With DFT (r2SCAN), we obtain for GeTa2C2Sn (P3m1) (-0.5% biaxial strain in the (0001) plane) a near-Fermi-level density of states (DOS, window half-width ≈ 0.2 eV) of 0.461 states/eV per atom. Calculations on Co3GeSnS2 (No. 166) (-1.5% biaxial strain in the (0001) plane) with DFT-LDA yield a near-Fermi-level density of states (DOS, window half-width ≈ 0.2 eV) of 0.626 states/eV per atom. With PBE+U, we obtain for Cu2GaScO4 (No. 164) a calculated VBM–CBM gap of 1.5 eV. Calculations on antiperovskite Cr3GaN (-1% biaxial strain in the (001) plane) with DFT (PBEsol) yield a near-Fermi-level density of states (DOS, window half-width ≈ 0.2 eV) of 0.974 states/eV per atom, an E(ε) − E(0) of 3.976 meV/atom and an average in-plane stress (σ_xx + σ_yy)/2 (tensile > 0) of -6.096 GPa. With SevenNet-l3i5+D3(BJ) (machine-learned potential), we obtain for Na2Sr2CS (P-6) (+1.5% uniaxial strain along [0001]) a cell volume per atom of 21 Å³ per atom. With PBE+D3(BJ), we obtain for Ga2TeS (P-6m2) (-0.75% biaxial strain in the (0001) plane) a lowest optical-branch frequency at the BZ center (negative for an imaginary mode) of 21.74 cm⁻¹. With PET-OMAD-S (machine-learned potential), we obtain for PdGa2Si2 (No. 164) a Hill shear modulus of 26.65 GPa, a VRH Young's modulus of 71.67 GPa, an elastic modulus C11 of 107.9 GPa, an elastic modulus C12 of 58.50 GPa, an elastic modulus C13 of 62.58 GPa and an elastic modulus C33 of 108.5 GPa. Calculations on Eu4Ag3InAs4 (No. 187) (at 1.5 GPa) with RPBE (remark: doubtful) yield a near-Fermi-level density of states (DOS, window half-width ≈ 0.4 eV) of 0.290 states/eV per atom and a spin polarization around the Fermi energy of 23.98 %. Calculations on ordered Ge0.25Si0.75O2 (No. 12) (+0.75% biaxial strain in the (010) plane) with r²SCAN+D3(BJ) yield a calculated VBM–CBM gap of 4.3 eV. Calculations on ordered Sn0.25Si0.25Ge0.5 (No. 115) with SevenNet-l3i5 (machine-learned potential) yield a cell volume per atom of 25 Å³ per atom. Calculations on Sc3InAl2N6 (No. 99) with DFT (PBEsol) yield a calculated VBM–CBM gap of 0.3 eV. With DFT (PBE), we obtain for β-KBiS2 a density ρ of 4.647 g/cm^3, a ⟨d_NN⟩ of 2.959 Å, a unit-cell edge length a of 4.157 Å, a unit-cell edge length c of 22.36 Å and an average distance from the K site to its 6 nearest neighbors of 3.223 Å. In experiments on KBiS2 (R-3m), a = 4.13, c = 22.095 Å (293 K, synchrotron powder diffraction). With DFT (PBEsol), we obtain for V2AsPO8 (No. 82) an electron band mass of 2.10 m₀. With DFT (r2SCAN), we obtain for Fe2CoNiB4 (No. 6) (+2% biaxial strain in the (001) plane) (remark: doubtful) a net magnetic moment μ of 0.3 μ_B/atom. With DFT (r2SCAN), we obtain for GaAl2As3 (No. 156) (+1.5% biaxial strain in the (0001) plane) a unit-cell edge length a of 4.074 Å, a unit-cell edge length c of 9.759 Å, a density ρ of 4.126 g/cm^3, a ⟨d_NN⟩ of 2.460 Å, a min. As–1NN distance of 2.458 Å and a longest As bond length in the first coordination shell of 2.485 Å. With MEAM (force field), we obtain for Co (No. 225) (+0.5% uniaxial strain along [111]) an E(ε) − E(0) of 0.238 meV/atom and a uniaxial stress (+ tensile, − compressive) of 1.378 GPa.